Within DFT (r2SCAN), Co2ZrSi2 (#139) (-1.5% (001) biaxial strain) is found to have a density of states at the Fermi level of 0.396 states/eV per atom. Within optB86b-vdW, CuAsH4 (#65) (at 4 GPa) is found to have a density of states at the Fermi level of 0.188 states/eV per atom. Sr2NbTiO6 (#123) (at 12 GPa) was studied in DFT (PBE), where its density of states at the Fermi level equals 0.208 states/eV per atom. Cu2SnGeO6 (#146) (at 4 GPa) was studied in DFT (PBEsol), where its density of states at the Fermi level equals 0.541 states/eV per atom, its spin polarization P close to the Fermi level equals -100 % and its largest local magnetic moment (spin contribution) equals 0.653 μB. Within DFT (PBE), rock-salt ZrC is found to have a density of states at the Fermi level of 0.153 states/eV per atom, an average band velocity magnitude at EF of 5.359 10⁵ m/s, a Hill shear modulus of 164.9 GPa, a Young's modulus E in the Hill approximation of 397.3 GPa, an elastic stiffness c11 of 468.4 GPa and an elastic stiffness c12 of 102.3 GPa. In the lab, it shows a shear modulus of 164.5 GPa, a Young's modulus of 410 GPa (cubic), a C11 of 472 GPa (rock salt, single crystal) and a C12 of 100 GPa (roughly, at room temperature, from phonon dispersion curves). Within DFT (PBE), Rh (Fm-3m) is found to have a density of states at the Fermi level of 1.350 states/eV per atom, an average band velocity magnitude at EF of 5.950 10⁵ m/s, a Hill shear modulus of 149.1 GPa, a Young's modulus E in the Hill approximation of 374.0 GPa, an elastic stiffness c11 of 403.4 GPa and an elastic stiffness c12 of 178.1 GPa. Experimentally, it has a shear modulus of 154.2 GPa (single crystal, Voigt average of elastic constants measured at room temperature), a Young's modulus of 378.54 GPa, a C11 of 413 GPa (single crystal) and a C12 of 194 GPa (fcc, 300 K). Al (Fm-3m) was studied in TPSS, where its density of states at the Fermi level equals 0.411 states/eV per atom, its average band velocity magnitude at EF equals 14.14 10⁵ m/s, its Hill shear modulus equals 34.62 GPa, its Young's modulus E in the Hill approximation equals 91.70 GPa, its elastic stiffness c11 equals 125.4 GPa and its elastic stiffness c12 equals 67.79 GPa. When Al (Fm-3m) is measured, the shear modulus is 25 GPa, the Young's modulus is 70 GPa (thin rod), the C11 is 108 GPa (fcc, single crystal, 298 K) and the C12 is 60.9 GPa (fcc, single crystal). Ba2CuTe3 (#174) was studied in DFT (PBE), where its density of states at the Fermi level equals 1.482 states/eV per atom. CoP6Te2 (#189) was studied in DFT (LDA) (remark: doubtful), where its density of states at the Fermi level equals 0.590 states/eV per atom. Within rSCAN, SnCl3 (#162) is found to have a density of states at the Fermi level of 1.141 states/eV per atom. Mo2GeC (#156) was studied in DFT (PBE) (remark: doubtful), where its density of states at the Fermi level equals 0.552 states/eV per atom. MoP (P63/mmc) (+2% biaxial strain in the (0001) plane) was studied in rev-vdW-DF2, where its density of states at the Fermi level equals 0.441 states/eV per atom, its average band velocity magnitude at EF equals 5.720 10⁵ m/s, its total energy per atom referenced to zero strain equals 12.36 meV/atom and its average in-plane stress (σxx + σyy)/2 (tensile > 0) equals 6.616 GPa. Within AM05, Co4FePt3 (#139) (+3% (001) biaxial strain) is found to have a density of states at the Fermi level of 1.145 states/eV per atom, a spin polarization P close to the Fermi level of -68.82 % and a largest local magnetic moment (spin contribution) of 2.947 μB. Mn2GaAlGe2 (P4mm) (-2.4% biaxial strain in the (110) plane) was studied in DFT (PBEsol), where its density of states at the Fermi level equals 0.750 states/eV per atom, its spin polarization P close to the Fermi level equals -71.81 %, its largest local magnetic moment (spin contribution) equals 1.579 μB and its average in-plane stress (σxx + σyy)/2 (tensile > 0) equals -6.719 GPa. hexagonal close-packed Pd was studied in r2SCAN+rVV10 (remark: doubtful), where its density of states at the Fermi level equals 2.233 states/eV per atom. Fe5Co2Ni3 (#123) was studied in DFT (LDA), where its density of states at the Fermi level equals 0.931 states/eV per atom, its spin polarization P close to the Fermi level equals -58.49 % and its largest local magnetic moment (spin contribution) equals 2.656 μB. Within WC, TaSiC2 (P63mc) is found to have a density of states at the Fermi level of 0.369 states/eV per atom. Mg2LiNi3In2 (P-4m2) was studied in DFT (PBEsol) (remark: doubtful: the cell isn't fully relaxed), where its density of states at the Fermi level equals 0.479 states/eV per atom. CoPdSi2Ge2 (R-3m) was studied in DFT (PBEsol), where its density of states at the Fermi level equals 0.258 states/eV per atom. Within RPBE, FeIr3Sn4 (#146) (biaxially strained by +2.4% in the (0001) plane, cell otherwise fixed) (remark: not the ground state) is found to have a density of states at the Fermi level of 0.668 states/eV per atom, a spin polarization P close to the Fermi level of -55.13 % and a largest local magnetic moment (spin contribution) of 2.113 μB. InAlSn4N2 (P-6m2) was studied in DFT (r2SCAN) (remark: doubtful), where its density of states at the Fermi level equals 0.287 states/eV per atom. VN (#129) was studied in DFT (PBE), where its density of states at the Fermi level equals 0.769 states/eV per atom, its average band velocity magnitude at EF equals 4.528 10⁵ m/s and its energy difference ΔE vs. the rock salt (B1) structure equals -16.15 meV/atom. Within DFT (PBE), GaAlNP (#25) is found to have a density of states at the Fermi level of 0.026 states/eV per atom. Within rev-vdW-DF2, ZrTiSi2 (#26) (remark: doubtful) is found to have a density of states at the Fermi level of 0.281 states/eV per atom.